Relaxed structures from a DFT study of Mn on Ta's site in Ta3N5 (Cmcm)

They can include metastable forms and reference structures, such as a clean host or a free molecule. Learned potentials proposed many of the starting structures, and made any amorphous part.

A periodic cell (MnN50Ta29, charge +2), relaxed in r2SCAN with forces of up to 0.21 eV/Å left:
80
Lattice="0 -10.2616 0 0 0 10.2984 -9.6807 -5.1308 0" pbc="T T T"
N -9.673 -12.248 0.644
Ta -3.886 -11.665 0.642
Ta -9.661 -6.575 0.579
Ta -5.767 -6.526 0.627
Ta -1.875 -6.517 0.632
Ta -7.777 -11.654 0.652
N -5.835 -12.246 0.807
N -7.724 -7.071 0.783
N -3.824 -7.118 0.819
N -1.932 -1.953 0.776
N -7.783 -9.778 1.222
N -3.889 -9.809 1.227
N -5.792 -4.675 1.224
N -1.887 -4.652 1.223
N -0.03 -9.683 1.308
N -7.891 -12.823 2.573
Mn -0.054 -8.573 2.567
Ta -7.745 -8.255 2.575
Ta -3.866 -8.293 2.574
N -1.753 -7.722 2.573
N -5.792 -7.628 2.577
N -9.674 -7.502 2.577
Ta -5.875 -3.163 2.573
Ta -1.952 -3.12 2.575
N -3.88 -2.483 2.575
N -9.677 -14.79 3.829
N -7.785 -9.775 3.934
N -3.873 -9.807 3.927
N -5.783 -4.672 3.928
N -1.874 -4.649 3.933
N -5.838 -12.244 4.335
N -3.825 -7.117 4.327
N -7.726 -7.064 4.368
N -1.934 -1.951 4.372
N -9.676 -12.244 4.521
Ta -7.783 -11.657 4.504
Ta -3.89 -11.666 4.51
Ta -5.771 -6.522 4.523
Ta -1.88 -6.516 4.523
Ta -9.664 -6.577 4.573
Ta -7.722 -8.908 5.766
Ta -3.874 -8.921 5.751
Ta -5.791 -3.781 5.753
Ta -1.944 -3.762 5.758
Ta -9.673 -13.895 5.881
N -7.713 -13.42 5.922
N -5.799 -8.295 5.901
N -1.947 -8.296 5.927
N -9.667 -8.216 5.864
N -3.859 -3.162 5.897
N -9.677 -5.561 6.317
N -3.877 -10.757 6.367
N -7.703 -10.741 6.372
N -5.782 -5.624 6.369
N -1.969 -5.609 6.372
N -5.769 -12.953 7.725
N -9.67 -12.938 7.726
Ta -3.833 -12.262 7.726
Ta -7.639 -12.244 7.727
N -7.762 -7.812 7.725
N -3.888 -7.826 7.726
Ta -9.659 -7.064 7.727
Ta -5.809 -7.136 7.726
Ta -2.011 -7.118 7.724
N -1.892 -2.681 7.724
N -3.863 -10.759 9.082
N -7.71 -10.742 9.079
N -9.656 -5.565 9.127
N -5.781 -5.625 9.081
N -1.945 -5.613 9.08
N -7.717 -13.423 9.527
N -5.8 -8.296 9.549
N -1.947 -8.299 9.525
Ta -9.674 -13.898 9.589
N -9.667 -8.227 9.582
N -3.858 -3.169 9.552
Ta -7.725 -8.907 9.684
Ta -3.875 -8.92 9.698
Ta -5.792 -3.778 9.693
Ta -1.941 -3.763 9.69

A periodic cell (MnN50Ta29, charge +2, atomic moments summing to 2.1 μB), relaxed in r2SCAN with forces of up to 0.27 eV/Å left:
80
Lattice="0 -10.2616 0 0 0 10.2984 -9.6807 -5.1308 0" pbc="T T T"
Ta -3.875 -11.643 0.625
Ta -9.679 -6.472 0.639
Ta -5.805 -6.512 0.617
Ta -7.762 -11.66 0.667
Ta -1.913 -6.524 0.655
N -5.816 -12.243 0.774
N -7.748 -7.078 0.774
N -3.863 -7.108 0.796
N 0 -7.13 0.828
N -1.937 -1.968 0.756
N -7.761 -9.774 1.219
N -3.884 -9.79 1.224
N -5.798 -4.659 1.22
N -1.936 -4.65 1.225
N -9.679 -14.868 1.258
N -7.776 -12.706 2.571
Ta -7.76 -8.253 2.569
Ta -3.882 -8.265 2.569
Mn -0.034 -8.316 2.557
N -5.813 -7.599 2.575
N -1.886 -7.601 2.574
Ta -5.821 -3.149 2.568
Ta -1.943 -3.124 2.566
N -3.879 -2.437 2.573
N -0.011 -2.417 2.572
N -7.739 -9.774 3.924
N -3.857 -9.785 3.932
N -0.006 -9.728 3.892
N -5.783 -4.657 3.927
N -1.899 -4.643 3.919
N -0.007 -7.135 4.303
N -5.821 -12.237 4.367
N -7.753 -7.08 4.372
N -3.868 -7.1 4.351
N -1.938 -1.97 4.385
Ta -7.765 -11.656 4.465
Ta -3.875 -11.643 4.508
Ta -5.81 -6.512 4.522
Ta -1.92 -6.515 4.477
Ta -0.003 -1.324 4.482
Ta -9.68 -14.001 5.758
Ta -7.746 -8.903 5.778
Ta -3.864 -8.9 5.779
Ta -5.809 -3.759 5.778
Ta -1.923 -3.763 5.774
N -7.741 -13.398 5.891
N -9.671 -8.269 5.905
N -5.801 -8.287 5.904
N -1.932 -8.269 5.906
N -3.868 -3.157 5.907
N -7.79 -10.75 6.36
N -3.887 -10.747 6.373
N -5.824 -5.615 6.371
N -1.935 -5.618 6.361
N 0 -0.465 6.353
N -9.675 -12.964 7.724
N -5.812 -12.97 7.722
Ta -7.745 -12.259 7.727
Ta -3.862 -12.279 7.726
N -7.739 -7.826 7.724
N -3.863 -7.828 7.727
Ta -9.667 -7.125 7.724
Ta -5.796 -7.142 7.728
Ta -1.926 -7.126 7.73
N -1.924 -2.695 7.721
N -7.753 -10.743 9.073
N -3.866 -10.745 9.069
N -9.672 -5.591 9.091
N -5.8 -5.613 9.073
N -1.899 -5.613 9.087
N -9.669 -8.264 9.546
N -5.799 -8.284 9.546
N -3.866 -3.155 9.537
N -7.739 -13.397 9.555
N -1.931 -8.277 9.551
Ta -9.678 -13.991 9.689
Ta -7.747 -8.9 9.678
Ta -3.865 -8.899 9.679
Ta -5.805 -3.754 9.671
Ta -1.922 -3.755 9.68

A periodic cell (MnN50Ta29, atomic moments summing to 2.2 μB), relaxed in r2SCAN with forces of up to 0.25 eV/Å left:
80
Lattice="0 -10.2616 0 0 0 10.2984 -9.6807 -5.1308 0" pbc="T T T"
Ta -3.861 -11.642 0.622
Ta -5.805 -6.507 0.619
Ta -9.673 -6.447 0.639
Ta -7.746 -11.661 0.67
Ta -1.915 -6.533 0.667
N -9.677 -12.249 0.815
N -5.803 -12.238 0.768
N -7.748 -7.082 0.767
N -3.873 -7.104 0.78
N -1.93 -1.958 0.766
N -9.665 -14.856 1.248
N -7.751 -9.778 1.224
N -3.887 -9.789 1.22
N -5.799 -4.657 1.222
N -1.934 -4.651 1.226
Mn -0.013 -8.298 2.538
N -7.745 -12.731 2.566
Ta -3.881 -8.267 2.577
Ta -7.76 -8.248 2.574
N -5.816 -7.578 2.57
N -1.927 -7.602 2.564
Ta -5.828 -3.136 2.569
Ta -1.942 -3.113 2.571
N -3.871 -2.434 2.575
N -0.002 -2.422 2.571
N -7.745 -9.776 3.924
N -3.878 -9.788 3.932
N -0.012 -9.742 3.896
N -5.788 -4.654 3.934
N -1.93 -4.645 3.921
N -0.005 -7.112 4.319
N -5.812 -12.234 4.37
N -7.747 -7.092 4.382
N -3.875 -7.107 4.367
N -1.936 -1.963 4.38
Ta -7.761 -11.66 4.478
Ta -3.871 -11.643 4.525
Ta -5.812 -6.508 4.524
Ta -1.924 -6.526 4.478
Ta -0.001 -1.326 4.5
Ta -0.002 -8.874 5.714
Ta -7.755 -8.904 5.763
Ta -3.868 -8.895 5.771
Ta -5.809 -3.759 5.769
Ta -1.925 -3.771 5.763
N -7.743 -13.407 5.897
N -9.677 -8.28 5.913
N -5.806 -8.29 5.911
N -1.934 -8.274 5.902
N -3.866 -3.16 5.908
N -7.772 -10.752 6.36
N -3.873 -10.744 6.377
N -9.678 -5.595 6.354
N -5.817 -5.611 6.372
N -1.926 -5.622 6.359
N -9.678 -12.952 7.732
N -5.806 -12.957 7.724
Ta -7.737 -12.264 7.721
Ta -3.854 -12.28 7.726
N -7.744 -7.821 7.724
N -3.865 -7.826 7.728
Ta -9.667 -7.128 7.72
Ta -5.8 -7.145 7.726
Ta -1.919 -7.129 7.726
N -1.925 -2.692 7.719
N -7.764 -10.749 9.082
N -3.861 -10.745 9.069
N -5.803 -5.614 9.069
N -1.901 -5.617 9.086
N -0.011 -0.458 9.088
N -9.676 -8.269 9.545
N -5.809 -8.293 9.541
N -3.862 -3.165 9.538
N -7.734 -13.405 9.55
N -1.938 -8.28 9.559
Ta -7.758 -8.906 9.68
Ta -3.875 -8.894 9.681
Ta 0 -8.855 9.68
Ta -5.805 -3.76 9.679
Ta -1.922 -3.768 9.694

A periodic cell (MnN50Ta29, charge -2, atomic moments summing to 3.8 μB), relaxed in r2SCAN with forces of up to 0.16 eV/Å left:
80
Lattice="0 -10.2616 0 0 0 10.2984 -9.6807 -5.1308 0" pbc="T T T"
Ta -3.857 -11.625 0.615
Ta -9.677 -6.475 0.618
Ta -5.813 -6.494 0.619
N -5.785 -12.232 0.732
Ta -7.756 -11.667 0.677
N -3.894 -7.105 0.724
Ta -1.913 -6.541 0.679
N -9.679 -12.245 0.786
N -7.748 -7.102 0.753
N -1.929 -1.966 0.757
N -9.679 -14.91 1.232
N -7.744 -9.78 1.226
N -3.871 -9.775 1.22
N -5.812 -4.643 1.22
N -1.942 -4.649 1.225
N -7.649 -12.62 2.572
Mn -0.001 -8.397 2.578
Ta -7.759 -8.241 2.571
Ta -3.881 -8.226 2.572
N -5.822 -7.524 2.571
N -2.038 -7.487 2.571
Ta -5.811 -3.092 2.571
Ta -1.94 -3.112 2.57
N -3.857 -2.404 2.572
N 0.001 -2.447 2.572
N -9.676 -14.914 3.919
N -7.731 -9.778 3.918
N -3.869 -9.776 3.926
N -5.806 -4.643 3.927
N -1.941 -4.649 3.92
N 0 -7.121 4.345
N -5.787 -12.233 4.412
N -7.749 -7.103 4.388
N -3.895 -7.106 4.418
N -1.931 -1.968 4.385
Ta -7.758 -11.666 4.468
Ta -3.861 -11.625 4.533
Ta -5.816 -6.494 4.529
Ta -1.917 -6.538 4.465
Ta 0.001 -1.349 4.534
Ta 0 -8.871 5.706
Ta -7.753 -8.917 5.758
Ta -3.876 -8.883 5.765
Ta -5.805 -3.753 5.766
Ta -1.929 -3.789 5.758
N -7.738 -13.415 5.898
N -9.679 -8.298 5.915
N -5.817 -8.302 5.921
N -1.936 -8.284 5.899
N -3.859 -3.171 5.918
N -7.764 -10.753 6.364
N -3.864 -10.741 6.376
N -5.819 -5.609 6.376
N -1.925 -5.623 6.365
N -0.002 -0.469 6.367
N -5.805 -12.955 7.722
N -9.676 -12.942 7.722
Ta -7.746 -12.269 7.723
Ta -3.848 -12.282 7.724
N -7.748 -7.817 7.723
N -3.869 -7.827 7.723
Ta -5.808 -7.151 7.725
Ta -9.67 -7.132 7.724
Ta -1.908 -7.139 7.723
N -1.927 -2.685 7.721
N -7.748 -10.752 9.076
N -3.86 -10.741 9.066
N -9.676 -5.6 9.079
N -5.812 -5.609 9.066
N -1.924 -5.621 9.075
N -7.739 -13.416 9.546
N -5.817 -8.302 9.526
N -1.937 -8.284 9.546
N -3.861 -3.171 9.528
N 0 -3.17 9.53
Ta -7.757 -8.914 9.684
Ta -3.879 -8.882 9.677
Ta -0.002 -8.868 9.737
Ta -5.808 -3.753 9.677
Ta -1.931 -3.787 9.684

A periodic cell (MnN50Ta29, charge -4), relaxed in r2SCAN with forces of up to 0.21 eV/Å left:
80
Lattice="0 -10.2616 0 0 0 10.2984 -9.6807 -5.1308 0" pbc="T T T"
Ta -3.854 -11.639 0.618
Ta -5.796 -6.509 0.625
Ta -7.772 -11.672 0.671
N -3.877 -7.12 0.742
Ta -1.883 -6.55 0.687
Ta -9.67 -6.417 0.685
N -9.671 -12.199 0.755
N -5.79 -12.247 0.754
N -7.737 -7.095 0.764
N -1.927 -1.953 0.768
N -7.726 -9.786 1.23
N -3.872 -9.789 1.224
N -5.798 -4.656 1.224
N -1.937 -4.655 1.227
N -9.669 -14.861 1.282
N -7.718 -12.681 2.582
Ta -7.766 -8.237 2.572
Ta -3.848 -8.244 2.578
N -9.675 -7.619 2.56
N -5.8 -7.53 2.574
N -1.958 -7.54 2.575
Ta -5.837 -3.108 2.57
Ta -1.933 -3.106 2.574
N -3.86 -2.415 2.572
Mn -9.663 -13.444 2.729
N -9.659 -14.959 3.804
N -7.716 -9.783 3.914
N -3.882 -9.793 3.919
N -5.797 -4.659 3.921
N -1.967 -4.649 3.914
N -5.78 -12.253 4.405
N -7.739 -7.109 4.388
N -3.888 -7.128 4.413
Ta -1.905 -6.534 4.45
N -1.926 -1.969 4.386
N -9.676 -12.129 4.452
Ta -7.757 -11.671 4.453
Ta -3.857 -11.642 4.525
Ta -5.811 -6.513 4.515
Ta -9.673 -6.445 4.587
Ta -9.675 -14.009 5.558
Ta -7.748 -8.93 5.753
Ta -3.863 -8.897 5.766
Ta -5.8 -3.771 5.759
Ta -1.922 -3.8 5.76
N -7.735 -13.433 5.878
N -9.672 -8.343 5.926
N -5.809 -8.309 5.917
N -1.926 -8.311 5.88
N -3.855 -3.18 5.918
N -7.699 -10.759 6.372
N -3.86 -10.755 6.378
N -9.659 -5.589 6.419
N -5.804 -5.623 6.38
N -1.96 -5.632 6.366
N -5.801 -12.981 7.719
N -9.67 -12.926 7.735
Ta -7.753 -12.284 7.707
Ta -3.842 -12.293 7.725
N -3.865 -7.864 7.718
N -7.738 -7.831 7.732
Ta -5.8 -7.163 7.719
Ta -1.881 -7.158 7.715
Ta -9.66 -7.118 7.715
N -1.924 -2.698 7.725
N -7.736 -10.758 9.075
N -3.862 -10.749 9.066
N -9.68 -5.606 9.115
N -5.8 -5.619 9.068
N -1.933 -5.627 9.069
N -7.729 -13.424 9.548
N -9.675 -8.318 9.54
N -5.809 -8.303 9.535
N -1.935 -8.289 9.547
N -3.857 -3.172 9.536
Ta -7.765 -8.917 9.687
Ta -3.872 -8.885 9.682
Ta -5.808 -3.763 9.681
Ta -1.912 -3.796 9.686
Ta -9.676 -14.014 9.759

A periodic cell (MnN50Ta29, charge -4, atomic moments summing to 3.9 μB), relaxed in r2SCAN with forces of up to 0.12 eV/Å left:
80
Lattice="0 -10.2616 0 0 0 10.2984 -9.6807 -5.1308 0" pbc="T T T"
Ta -3.86 -11.632 0.621
Ta -9.677 -6.493 0.605
Ta -5.805 -6.497 0.615
N -5.79 -12.245 0.73
Ta -7.766 -11.661 0.667
N -3.893 -7.115 0.726
N 0 -7.023 0.658
Ta -1.887 -6.53 0.666
N -7.736 -7.102 0.757
N -1.931 -1.966 0.752
N -7.743 -9.774 1.228
N -3.864 -9.779 1.227
N 0.001 -9.801 1.173
N -5.814 -4.644 1.227
N -1.94 -4.639 1.224
Ta -5.822 -13.343 2.576
N -7.675 -12.593 2.571
Mn -0.001 -8.331 2.585
Ta -7.76 -8.231 2.572
Ta -3.871 -8.212 2.575
N -9.676 -7.565 2.571
N -5.812 -7.526 2.573
N -2.022 -7.458 2.571
Ta -1.943 -3.105 2.566
N -3.865 -2.408 2.571
N -7.739 -9.771 3.919
N -3.874 -9.778 3.921
N -5.817 -4.644 3.921
N -1.944 -4.641 3.917
N -0.001 -9.804 3.98
N -5.788 -12.242 4.415
N -7.736 -7.101 4.386
N -3.893 -7.114 4.417
N -1.935 -1.969 4.388
Ta -7.767 -11.657 4.478
Ta -3.861 -11.629 4.533
N 0 -7.02 4.477
Ta -9.679 -6.5 4.538
Ta -5.807 -6.497 4.53
Ta -1.886 -6.529 4.478
Ta -0.004 -8.916 5.719
Ta -7.749 -8.917 5.769
Ta -3.883 -8.883 5.766
Ta -5.807 -3.752 5.766
Ta -1.936 -3.783 5.76
N -7.743 -13.427 5.905
N -9.679 -8.322 5.899
N -5.808 -8.296 5.908
N -1.938 -8.295 5.9
N -3.87 -3.168 5.912
N -7.707 -10.743 6.38
N -3.864 -10.747 6.377
N -9.674 -5.626 6.404
N -5.806 -5.613 6.377
N -1.97 -5.612 6.377
N -5.808 -12.976 7.719
Ta -7.751 -12.276 7.723
Ta -3.851 -12.293 7.724
N -7.736 -7.829 7.725
N -3.87 -7.848 7.722
N -0.002 -7.771 7.722
Ta -9.668 -7.168 7.723
Ta -5.807 -7.159 7.725
Ta -1.913 -7.14 7.716
N -1.937 -2.699 7.72
N -9.68 -5.627 9.038
N -7.698 -10.746 9.064
N -3.875 -10.749 9.068
N -5.807 -5.612 9.067
N -1.971 -5.612 9.062
N -7.745 -13.429 9.533
N -9.675 -8.322 9.544
N -5.808 -8.3 9.537
N -1.939 -8.296 9.541
N -3.87 -3.166 9.533
Ta -7.751 -8.916 9.678
Ta -3.879 -8.884 9.679
Ta -0.004 -8.912 9.733
Ta -1.938 -3.784 9.667
Ta -5.808 -3.746 9.684

A periodic cell (MnN50Ta29, charge -3, atomic moments summing to 4.7 μB), relaxed in r2SCAN with forces of up to 0.14 eV/Å left:
80
Lattice="0 -10.2616 0 0 0 10.2984 -9.6807 -5.1308 0" pbc="T T T"
Ta -3.862 -11.627 0.613
Ta -9.677 -6.49 0.605
Ta -5.809 -6.496 0.618
N -9.68 -12.157 0.669
N -5.783 -12.242 0.73
Ta -7.775 -11.663 0.67
N -3.896 -7.114 0.723
Ta -1.895 -6.535 0.669
N -7.742 -7.104 0.751
N -1.934 -1.97 0.753
N -7.742 -9.775 1.229
N -3.87 -9.777 1.224
N -0.004 -9.801 1.17
N -5.813 -4.645 1.224
N -1.947 -4.645 1.227
Ta -5.818 -13.344 2.571
N -7.662 -12.593 2.571
Mn -0.005 -8.34 2.575
Ta -7.761 -8.236 2.574
Ta -3.875 -8.215 2.572
N -5.819 -7.527 2.571
N -2.025 -7.463 2.572
Ta -1.939 -3.109 2.569
N -3.86 -2.406 2.571
N 0 -2.436 2.573
N -7.733 -9.773 3.92
N -3.869 -9.776 3.921
N -5.809 -4.645 3.922
N -1.945 -4.643 3.921
N -9.674 -14.932 3.977
N -5.783 -12.243 4.41
N -7.743 -7.103 4.391
N -3.898 -7.115 4.418
N -1.936 -1.969 4.389
Ta -7.778 -11.663 4.478
Ta -3.864 -11.625 4.535
N 0.001 -7.023 4.467
Ta -9.679 -6.49 4.546
Ta -5.811 -6.495 4.53
Ta -1.897 -6.533 4.475
Ta 0 -8.915 5.715
Ta -7.744 -8.92 5.76
Ta -3.872 -8.883 5.761
Ta -5.81 -3.752 5.76
Ta -1.936 -3.79 5.761
N -7.737 -13.423 5.903
N -9.679 -8.322 5.912
N -5.811 -8.3 5.92
N -1.937 -8.294 5.905
N -3.864 -3.166 5.917
N -7.711 -10.745 6.377
N -3.868 -10.743 6.376
N -5.811 -5.611 6.375
N -1.974 -5.614 6.377
N -0.005 -0.491 6.407
N -5.801 -12.97 7.722
N -9.676 -12.9 7.72
Ta -7.746 -12.269 7.723
Ta -3.853 -12.286 7.724
N -7.739 -7.824 7.722
N -3.873 -7.84 7.722
Ta -9.667 -7.161 7.727
Ta -5.803 -7.155 7.724
Ta -1.906 -7.138 7.72
N -1.936 -2.696 7.723
N -9.672 -5.623 9.04
N -7.7 -10.746 9.066
N -3.866 -10.743 9.066
N -5.808 -5.612 9.067
N -1.967 -5.615 9.066
N -7.738 -13.425 9.541
N -9.68 -8.327 9.53
N -5.813 -8.3 9.526
N -1.938 -8.296 9.538
N -3.865 -3.168 9.529
Ta -7.747 -8.921 9.685
Ta -3.875 -8.881 9.68
Ta -0.003 -8.909 9.73
Ta -5.813 -3.753 9.681
Ta -1.939 -3.791 9.68

A periodic cell (MnN50Ta29, charge -1, atomic moments summing to 2.9 μB), relaxed in r2SCAN with forces of up to 0.20 eV/Å left:
80
Lattice="0 -10.2616 0 0 0 10.2984 -9.6807 -5.1308 0" pbc="T T T"
Ta -3.866 -11.638 0.618
Ta -5.808 -6.505 0.622
Ta -9.68 -6.446 0.647
Ta -7.754 -11.655 0.663
Ta -1.922 -6.527 0.665
N -5.808 -12.233 0.763
N -7.749 -7.093 0.759
N -3.875 -7.104 0.761
N -1.933 -1.958 0.761
N -0.001 -7.116 0.859
N -7.743 -9.778 1.228
N -3.879 -9.786 1.22
N -5.807 -4.653 1.22
N -1.944 -4.647 1.228
N -0.002 -9.738 1.253
N -7.754 -12.734 2.572
Ta -3.868 -8.263 2.572
Mn -0.015 -8.266 2.571
Ta -7.757 -8.236 2.571
N -5.813 -7.559 2.572
N -1.936 -7.602 2.572
Ta -5.838 -3.128 2.571
Ta -1.951 -3.107 2.572
N -3.874 -2.427 2.571
N -0.005 -2.427 2.573
N -9.678 -14.869 3.894
N -7.729 -9.778 3.918
N -3.878 -9.786 3.926
N -5.801 -4.654 3.926
N -1.945 -4.646 3.919
N -0.002 -7.113 4.286
N -5.809 -12.235 4.379
N -7.75 -7.094 4.383
N -3.877 -7.105 4.381
N -1.935 -1.958 4.381
Ta -7.757 -11.654 4.484
Ta -3.869 -11.638 4.529
Ta -5.811 -6.505 4.525
Ta -1.923 -6.525 4.482
Ta -0.002 -1.318 4.503
Ta -9.678 -14.01 5.719
Ta -7.753 -8.902 5.753
Ta -3.868 -8.89 5.765
Ta -5.808 -3.76 5.765
Ta -1.922 -3.774 5.754
N -7.741 -13.411 5.896
N -9.676 -8.281 5.91
N -5.806 -8.298 5.911
N -1.929 -8.278 5.896
N -3.864 -3.167 5.91
N -7.78 -10.751 6.357
N -3.865 -10.745 6.374
N -5.814 -5.614 6.373
N -1.903 -5.621 6.357
N -0.001 -0.464 6.357
N -9.672 -12.954 7.722
N -5.805 -12.959 7.722
Ta -7.745 -12.27 7.722
Ta -3.849 -12.282 7.723
N -7.74 -7.819 7.723
N -3.859 -7.829 7.722
Ta -5.798 -7.152 7.723
Ta -9.664 -7.133 7.724
Ta -1.904 -7.14 7.723
N -1.924 -2.689 7.723
N -7.768 -10.752 9.083
N -3.86 -10.745 9.068
N -9.675 -5.595 9.088
N -5.81 -5.614 9.069
N -1.901 -5.621 9.084
N -9.677 -8.285 9.536
N -5.807 -8.299 9.536
N -3.865 -3.169 9.537
N -7.742 -13.411 9.55
N -1.931 -8.277 9.551
Ta -7.757 -8.902 9.688
Ta -3.871 -8.89 9.676
Ta 0 -8.876 9.721
Ta -5.811 -3.759 9.675
Ta -1.924 -3.774 9.688

A periodic cell (MnN50Ta29, charge +1, atomic moments summing to 1.4 μB), relaxed in r2SCAN with forces of up to 0.23 eV/Å left:
80
Lattice="0 -10.2616 0 0 0 10.2984 -9.6807 -5.1308 0" pbc="T T T"
Ta -3.873 -11.641 0.624
Ta -9.678 -6.47 0.638
Ta -5.804 -6.51 0.616
Ta -7.758 -11.658 0.664
Ta -1.912 -6.524 0.655
N -9.678 -12.256 0.83
N -5.813 -12.242 0.772
N -7.747 -7.076 0.774
N -3.863 -7.106 0.795
N -1.935 -1.965 0.757
N -7.759 -9.774 1.218
N -3.883 -9.79 1.224
N -5.798 -4.658 1.221
N -1.935 -4.65 1.224
N -9.679 -14.868 1.256
N -7.772 -12.705 2.572
Ta -3.885 -8.263 2.574
Mn -0.032 -8.31 2.556
Ta -7.764 -8.25 2.571
N -5.815 -7.596 2.574
N -1.893 -7.599 2.574
Ta -5.823 -3.145 2.571
Ta -1.945 -3.124 2.569
N -3.879 -2.438 2.574
N -0.011 -2.422 2.572
N -7.741 -9.774 3.923
N -3.865 -9.787 3.932
N -0.015 -9.731 3.892
N -5.791 -4.657 3.927
N -1.912 -4.646 3.92
N -0.008 -7.131 4.298
N -5.819 -12.235 4.368
N -7.753 -7.079 4.373
N -3.871 -7.099 4.355
N -1.937 -1.967 4.384
Ta -7.764 -11.655 4.473
Ta -3.872 -11.643 4.517
Ta -5.811 -6.511 4.53
Ta -1.922 -6.518 4.482
Ta -0.002 -1.322 4.493
Ta -0.001 -8.871 5.746
Ta -7.747 -8.905 5.771
Ta -3.865 -8.901 5.773
Ta -5.809 -3.757 5.771
Ta -1.923 -3.765 5.766
N -7.742 -13.399 5.89
N -9.671 -8.273 5.906
N -5.803 -8.288 5.906
N -1.934 -8.271 5.904
N -3.867 -3.16 5.907
N -7.785 -10.749 6.361
N -3.88 -10.745 6.374
N -9.676 -5.594 6.353
N -5.82 -5.612 6.372
N -1.924 -5.617 6.362
N -9.675 -12.96 7.722
N -5.811 -12.968 7.722
Ta -7.742 -12.262 7.725
Ta -3.857 -12.281 7.724
N -7.738 -7.822 7.724
N -3.862 -7.825 7.728
Ta -9.663 -7.128 7.722
Ta -5.793 -7.143 7.727
Ta -1.921 -7.127 7.726
N -1.923 -2.691 7.72
N -7.75 -10.745 9.072
N -3.866 -10.746 9.069
N -9.671 -5.593 9.091
N -5.799 -5.612 9.074
N -1.901 -5.614 9.087
N -9.671 -8.269 9.545
N -5.801 -8.288 9.546
N -3.867 -3.16 9.535
N -7.741 -13.401 9.554
N -1.932 -8.282 9.553
Ta -9.679 -13.994 9.692
Ta -7.749 -8.904 9.679
Ta -3.866 -8.901 9.682
Ta -5.807 -3.754 9.674
Ta -1.923 -3.758 9.682

A periodic cell (MnN50Ta29, charge +2), relaxed in r2SCAN with forces of up to 0.33 eV/Å left:
80
Lattice="0 -10.2616 0 0 0 10.2984 -9.6807 -5.1308 0" pbc="T T T"
Ta -7.716 -11.637 0.614
Ta -3.871 -11.629 0.602
Ta -5.811 -6.501 0.599
Ta -1.968 -6.5 0.608
Ta -0.006 -1.344 0.643
N -0.007 -7.095 0.749
N -5.801 -12.241 0.759
N -7.76 -7.111 0.766
N -3.887 -7.112 0.752
N -1.931 -1.975 0.77
N -7.713 -9.779 1.225
N -3.848 -9.785 1.215
N -5.829 -4.656 1.213
N -1.974 -4.646 1.223
N -9.678 -14.907 1.275
Ta -0.015 -8.169 2.529
N -7.743 -12.691 2.558
Ta -7.703 -8.252 2.568
Ta -3.872 -8.262 2.581
N -5.801 -7.583 2.578
N -1.953 -7.554 2.561
Ta -5.833 -3.139 2.58
Ta -2.002 -3.128 2.575
N -3.895 -2.459 2.582
N -0.008 -2.387 2.611
N -7.749 -9.761 3.936
N -3.884 -9.796 3.918
N -5.818 -4.671 3.92
N -1.92 -4.631 3.939
N -0.007 -9.699 4.073
N -9.68 -12.184 4.302
N -5.85 -12.268 4.419
N -7.737 -7.078 4.388
N -3.843 -7.133 4.415
N -1.958 -1.928 4.39
Ta -0.004 -1.436 4.396
Ta -7.784 -11.619 4.523
Ta -3.911 -11.634 4.534
Ta -5.769 -6.517 4.535
Ta -1.888 -6.507 4.535
Mn -9.622 -14.196 5.715
Ta -7.732 -8.864 5.778
Ta -3.801 -8.904 5.774
Ta -5.833 -3.78 5.769
Ta -1.933 -3.748 5.776
N -7.902 -13.506 5.884
N -5.792 -8.326 5.911
N -1.787 -8.347 5.88
N -9.677 -8.11 5.901
N -3.881 -3.211 5.91
N -3.86 -10.761 6.367
N -7.801 -10.745 6.363
N -5.819 -5.633 6.37
N -1.893 -5.608 6.374
N -9.647 -5.371 6.466
N -5.847 -12.976 7.671
Ta -7.777 -12.268 7.715
Ta -3.882 -12.295 7.719
N -7.737 -7.817 7.726
N -3.825 -7.848 7.68
Ta -5.771 -7.17 7.71
Ta -1.873 -7.158 7.695
N -1.934 -2.676 7.72
N -9.664 -12.973 7.771
Ta -9.669 -7.172 7.838
N -3.879 -10.757 9.065
N -7.742 -10.745 9.069
N -5.81 -5.627 9.063
N -1.936 -5.614 9.066
N -0.01 -0.475 9.079
N -9.679 -8.3 9.523
N -5.792 -8.305 9.52
N -1.931 -8.283 9.539
N -3.886 -3.173 9.518
N -7.742 -13.407 9.55
Ta -7.716 -8.899 9.684
Ta -3.857 -8.899 9.674
Ta -0.002 -8.849 9.675
Ta -5.825 -3.772 9.67
Ta -1.965 -3.775 9.679
